In experiments on Ge (Fd-3m), the volume is 22.64 Å³/atom (298 K, diffraction). 4H-Ge was studied in PET-OMAD-S (machine-learned potential), where its volume equals 23 Å³ per atom.

Measurements on CaSnSiO5 (C2/c) find a volume of 12.16 Å³/atom (diffraction). Within rigid-ion Morse (force field), CaSnSiO5 [C2/c, #15] is found to have a volume of 13 Å³ per atom.

As measured, Lu2Zn17 (R-3m) has a volume of 15.85 Å³/atom (diffraction). Lu2Zn17 [R-3m] was studied in PET-OMat-S (machine-learned potential), where its volume equals 16 Å³ per atom.

Within PET-MAD-S 1.6 (machine-learned potential), CaHgF2I2 [R-3m, #166] is found to have a volume of 25 Å³ per atom.

When Al (Fm-3m) is measured, the volume is 16.60 Å³/atom (diffraction). Within PBEsol, fcc Al is found to have a volume of 16 Å³ per atom.

CSi3 [Fmm2, #42] was studied in PET-OMat-S (machine-learned potential), where its volume equals 16 Å³ per atom.

Within PET-MAD-S 1.6 (machine-learned potential), Li4La4SiGe5 [Cm, #8] is found to have a volume of 22 Å³ per atom.

ordered Hf0.5Zr0.5O2 [P2_1/c, #14] was studied in LAK, where its volume equals 13 Å³ per atom.

TiNbN2 [I4_1/amd, #141] was studied in PBE, where its volume equals 10 Å³ per atom.

Measurements on YAlO3 (P63/mmc) find a volume of 12.34 Å³/atom (diffraction). YAlO3 [R32, #155] was studied in MACE-MPA-0+D3(BJ) (machine-learned potential), where its volume equals 12 Å³ per atom.

ZrTa2Si6 [C222, #21] was studied in PBE, where its volume equals 15 Å³ per atom.

SiSSe [Pc, #7] was studied in PET-OMAD-S+D3(BJ) (machine-learned potential), where its volume equals 22 Å³ per atom.